Experiment gives K4Si23 (Pm-3n) a Debye temperature of 577 K (type-I clathrate). vdW-DF3-opt2 predicts that K4Si23 in Pm-3n has a longitudinal sound velocity of 7.67 km s⁻¹, a transverse sound speed cT of 4.59 km s⁻¹ and a Debye temp. of 555 K.
Experimentally, FeS2 (Pa-3) has a longitudinal speed of sound of 8.1 km/s (pyrite, isotropic polycrystalline average), a transverse speed of sound of 5.18 km/s (pyrite) and a Debye temperature of 645 K (pyrite, calorimetric). MS2 predicts that pyrite FeS2 in Pa-3 has a longitudinal sound velocity of 8.13 km s⁻¹, a transverse sound speed cT of 5.32 km s⁻¹ and a Debye temp. of 728 K.
As measured, AgBr (Fm-3m) has a longitudinal speed of sound of 3.06 km/s (low temperature, LA phonon velocity near zone centre) and a Debye temperature of 144 K (298 K, calorimetric, room temperature fit). PBE gives B1 silver bromide a longitudinal sound velocity of 2.83 km s⁻¹, a transverse sound speed cT of 1.17 km s⁻¹ and a Debye temp. of 135 K.
revPBE gives 1T-nickel ditelluride a longitudinal sound velocity of 2.88 km s⁻¹, a transverse sound speed cT of 1.53 km s⁻¹ and a Debye temp. of 161 K.
Experiment gives Os (P63/mmc) a longitudinal speed of sound of 5750 m/s, or 5.75 km/s (polycrystal, 293 K), a transverse speed of sound of 3340 m/s (hcp) and a Debye temperature of 500 K (hexagonal). r²SCAN predicts that Os in P63/mmc has a longitudinal sound velocity of 5.97 km s⁻¹, a transverse sound speed cT of 3.53 km s⁻¹ and a Debye temp. of 482 K.
In the lab, InN (P63mc) shows a Debye temperature of 660 K (298 K). optB88-vdW predicts that w-indium nitride has a longitudinal sound velocity of 5.39 km s⁻¹, a transverse sound speed cT of 2.80 km s⁻¹ and a Debye temp. of 370 K.
As measured, CaBi2 (Cmcm) has a Debye temperature of 157 K (orthorhombic ZrSi2 type, single crystal, calorimetric, low-temperature specific heat in 500 Oe). vdW-DF3-opt2 predicts that CaBi2 intermetallic in #63 has a longitudinal sound velocity of 2.87 km s⁻¹, a transverse sound speed cT of 1.55 km s⁻¹ and a Debye temp. of 163 K.
Experimentally, PtSb2 (Pa-3) has a Debye temperature of 330 K (pyrite, single crystal, 0 K, calorimetric, approximate). BLYP predicts that pyrite-type platinum diantimonide has a longitudinal sound velocity of 3.83 km s⁻¹, a transverse sound speed cT of 2.17 km s⁻¹ and a Debye temp. of 243 K.
Measurements on RbBi2 (Fd-3m) find a Debye temperature of 127 K (single crystal, calorimetric, low-temperature specific heat). LDA gives Laves phase RbBi2 a longitudinal sound velocity of 2.55 km s⁻¹, a transverse sound speed cT of 1.19 km s⁻¹ and a Debye temp. of 123 K.
As measured, Cr3Ir (Pm-3n) has a Debye temperature of 449 K (calorimetric, specific heat). vdW-DF-cx predicts that Cr3Ir in Pm-3n has a longitudinal sound velocity of 5.61 km s⁻¹, a transverse sound speed cT of 3.07 km s⁻¹ and a Debye temp. of 439 K.
In experiments on TiRh (phase not stated), the Debye temperature is 383 K (calorimetric). rev-vdW-DF2 gives TiRh intermetallic in #123 a longitudinal sound velocity of 5.61 km s⁻¹, a transverse sound speed cT of 2.44 km s⁻¹ and a Debye temp. of 334 K.
Experiment gives Tc (P63/mmc) a longitudinal speed of sound of 6220 m/s (hcp, polycrystal, 298 K), a transverse speed of sound of 3.27 km/s (hcp, polycrystal, 298 K) and a Debye temperature of 411 K (A3). BLYP gives hcp technetium a longitudinal sound velocity of 6.25 km s⁻¹, a transverse sound speed cT of 3.31 km s⁻¹ and a Debye temp. of 446 K.
PBE+U gives NaV2O4 (sodium vanadium oxide) in #15 a longitudinal sound velocity of 5.33 km s⁻¹, a transverse sound speed cT of 2.80 km s⁻¹ and a Debye temp. of 344 K.
vdW-DF2 gives matlockite-type barium fluorochloride a longitudinal sound velocity of 4.00 km s⁻¹, a transverse sound speed cT of 2.11 km s⁻¹ and a Debye temp. of 240 K.
In the lab, Ir (Fm-3m) shows a longitudinal speed of sound of 5.38 km/s (298 K) and a Debye temperature of 425 K (fcc, 0 K). r²SCAN gives face-centered cubic iridium a longitudinal sound velocity of 5.58 km s⁻¹ and a Debye temp. of 444 K.
Measurements on CuGaSe2 (I-42d) find a Debye temperature of 262 K (chalcopyrite, low-temperature limit, T to 0 K). optB86b-vdW predicts that chalcopyrite CuGaSe2 in I-42d has a longitudinal sound velocity of 4.33 km s⁻¹, a transverse sound speed cT of 2.26 km s⁻¹ and a Debye temp. of 265 K.
When EuIr2Si2 (I4/mmm) is measured, the Debye temperature is 270 K (single crystal, calorimetric, low-temperature specific heat). r²SCAN+D4 predicts that EuIr2Si2 in I4/mmm has a longitudinal sound velocity of 5.06 km s⁻¹, a transverse sound speed cT of 3.07 km s⁻¹ and a Debye temp. of 391 K.
Experimentally, C1 S1 Ti2 (P63/mmc) has a longitudinal speed of sound of 8200 m/s (polycrystal), a transverse speed of sound of 5248 m/s (polycrystal) and a Debye temperature of 611 K (211 MAX phase, calorimetric). revTPSS predicts that C1 S1 Ti2 in #194 has a longitudinal sound velocity of 8.97 km s⁻¹, a transverse sound speed cT of 5.51 km s⁻¹ and a Debye temp. of 781 K.
In the lab, MgO (Fm-3m) shows a longitudinal speed of sound of 9.771 km/s (polycrystal, 99.95% dense, 295 K, ultrasonic interferometry), a transverse speed of sound of 5.963 km/s (polycrystal, 308 K, ultrasonic interferometry) and a Debye temperature of 950 K (cubic, single crystal). vdW-DF3-opt2 gives periclase (magnesium oxide) a longitudinal sound velocity of 9.57 km s⁻¹, a transverse sound speed cT of 5.97 km s⁻¹ and a Debye temp. of 925 K.
When AgCl (Fm-3m) is measured, the longitudinal speed of sound is 3.132 km/s (rock salt, 293 K, Hill average of single-crystal constants, ultrasonic pulse), the transverse speed of sound is 1.194 km/s (rock salt, 295 K, Hill average of single-crystal elastic constants, ultrasonic pulse) and the Debye temperature is 183 K (298 K, calorimetric, room temperature fit). revPBE predicts that rocksalt silver chloride has a longitudinal sound velocity of 2.78 km s⁻¹, a transverse sound speed cT of 0.993 km s⁻¹ and a Debye temp. of 117 K.
In experiments on Er3Al5O12 (Ia-3d), the Debye temperature is 630 K. BLYP gives Er3Al5O12 garnet a longitudinal sound velocity of 7.04 km s⁻¹, a transverse sound speed cT of 4.12 km s⁻¹ and a Debye temp. of 608 K.
Measurements on CuInSe2 (I-42d) find a longitudinal speed of sound of 3.77 km/s (diamond-like, literature experiment), a transverse speed of sound of 1.982 km/s (polycrystal, 295 K, ultrasonic pulse-echo) and a Debye temperature of 222 K (limit T to 0 K). vdW-DF-cx gives chalcopyrite copper indium diselenide in #122 a longitudinal sound velocity of 3.92 km s⁻¹, a transverse sound speed cT of 1.90 km s⁻¹ and a Debye temp. of 216 K.
As measured, Bi2Se3 (R-3m) has a Debye temperature of 182 K (0 K). r²SCAN+rVV10 predicts that paraguanajuatite (bismuth selenide) has a longitudinal sound velocity of 2.85 km s⁻¹, a transverse sound speed cT of 1.65 km s⁻¹ and a Debye temp. of 171 K.
rVV10 gives kagome Fe3Sn2 in #166 a longitudinal sound velocity of 4.70 km s⁻¹, a transverse sound speed cT of 2.64 km s⁻¹ and a Debye temp. of 343 K.
In the lab, KCl (Fm-3m) shows a longitudinal speed of sound of 3.946 km/s (rock salt, 298 K, Hill average from single-crystal elastic constants, ultrasonic pulse), a transverse speed of sound of 2.18 km/s (sylvite) and a Debye temperature of 235 K (cubic). BLYP predicts that B1 potassium chloride has a longitudinal sound velocity of 3.82 km s⁻¹, a transverse sound speed cT of 2.21 km s⁻¹ and a Debye temp. of 223 K.
vdW-DF3-opt2 gives marokite (CaMn2O4) a longitudinal sound velocity of 6.70 km s⁻¹, a transverse sound speed cT of 3.88 km s⁻¹ and a Debye temp. of 577 K.
Experimentally, W (Im-3m) has a longitudinal speed of sound of 5.41 km/s (bulk (plate) velocity, drawn), a transverse speed of sound of 2.88 km/s and a Debye temperature of 400 K (bcc). vdW-DF-cx gives α-tungsten a longitudinal sound velocity of 5.25 km s⁻¹, a transverse sound speed cT of 2.85 km s⁻¹ and a Debye temp. of 377 K.
Measurements on Sr (Fm-3m) find a longitudinal speed of sound of 2780 m/s (293 K), a transverse speed of sound of 1530 m/s, or 1.53 km/s (fcc, 298 K) and a Debye temperature of 147 K (0 K, calorimetric). PBE gives strontium in #225 a longitudinal sound velocity of 2.73 km s⁻¹, a transverse sound speed cT of 1.56 km s⁻¹ and a Debye temp. of 128 K.
Measurements on LaNiC2 (Amm2) find a Debye temperature of 445 K (orthorhombic Amm2, calorimetric, low-temperature specific heat). vdW-DF3-opt2 gives lanthanum nickel carbide in #38 a longitudinal sound velocity of 6.10 km s⁻¹, a transverse sound speed cT of 3.46 km s⁻¹ and a Debye temp. of 476 K.
In the lab, EuOs4Sb12 (Im-3) shows a Debye temperature of 304 K (filled skutterudite, single crystal, calorimetric, fitted together with an Einstein mode). r²SCAN+rVV10 gives EuOs4Sb12 in Im-3 a longitudinal sound velocity of 4.39 km s⁻¹, a transverse sound speed cT of 2.41 km s⁻¹ and a Debye temp. of 276 K.
Measurements on PrNi5 (P6/mmm) find a Debye temperature of 230 K (hexagonal). vdW-DF3-opt2 gives PrNi5 intermetallic in #191 a longitudinal sound velocity of 5.24 km s⁻¹, a transverse sound speed cT of 2.75 km s⁻¹ and a Debye temp. of 380 K.
As measured, Tl2Ba2CaCu2O8 (I4/mmm) has a Debye temperature of 260 K (calorimetric). vdW-DF-cx gives Tl-2212 (Tl-2212) a longitudinal sound velocity of 4.64 km s⁻¹, a transverse sound speed cT of 2.57 km s⁻¹ and a Debye temp. of 348 K.